cubic Y2O3 (Ia-3) | mBJ | theoretical lowest direct bandgap 5.991 eV [experimental value: band gap 5.6 eV (approximate)]
S5 Se3 W4 (Pm), Pm configuration, 45% heteroatomic pairs | GFN1-xTB (tight binding) | theoretical lowest direct bandgap 1.738 eV
cubic Li3Bi, ε_biax = +2.4% in the (001) plane, all other strains zero | PBE0@PBE | theoretical lowest direct bandgap 2.069 eV
Al2 O6 Y1 Yb1 (P-3m1), +3.6% shear, axes [1-100] and [0001] | r2SCAN (remark: 4f levels left out) | theoretical lowest direct bandgap 4.717 eV
2H-SiC, initialized in the wurtzite phase | HSE06@PBE | theoretical lowest direct bandgap 5.043 eV [experimental value: SiC (cubic, F-43m): smallest direct gap 6.0 eV (300 K)]
Cd1 Mg4 O5 (R-3m) | LDA | theoretical lowest direct bandgap 2.166 eV
Na2 Se5 Si2 (Cmcm), (100) plane strained biaxially by -1.5% | HSE06@PBE | theoretical lowest direct bandgap 3.494 eV
Ge1 Si1 (R3m), (0001) plane strained biaxially by +1.6% | GW (G0W0 from PBE) | theoretical lowest direct bandgap 0.795 eV
C2 Si1 Ti1 (P63mc), (0001) plane strained biaxially by +1% | PBE | theoretical lowest direct bandgap 1.057 eV
B4 N3 P1 (Cm), ε_biax = +1.5% in the (001) plane, all other strains zero | HSE06@PBE | theoretical lowest direct bandgap 3.067 eV
ScInO3 (R32) | PBE | theoretical lowest direct bandgap 3.192 eV
La2 Lu2 O9 Y2 (P3m1) | PBEsol | theoretical lowest direct bandgap 3.663 eV
chalcopyrite MgSiN2 (I-42d) | HSE06@PBE | theoretical lowest direct bandgap 4.975 eV [experimental value: MgSiN2 (Pna21): smallest direct gap 6.35 eV (film, optical transmittance)]
Al1 Ga1 In4 S3 Se3 (Cm), ε_biax = +2% in the (001) plane, all other strains zero | HSE06@PBE | theoretical lowest direct bandgap 1.933 eV
TiRuO3 (R3c) | PBEsol | theoretical lowest direct bandgap 0.336 eV
Li2SbNbO6 (R-3), +1.5% uniaxial strain along [0001] | HSE06@PBE | theoretical lowest direct bandgap 5.168 eV